Calculated properties

1. 4H-silicon carbide, +4.5% biaxial strain parallel to (0001): DFT-LDA volume per atom 11 Å^3/atom; vs observed: unstrained SiC (R3m): volume 10.33 Å³/atom (diffraction)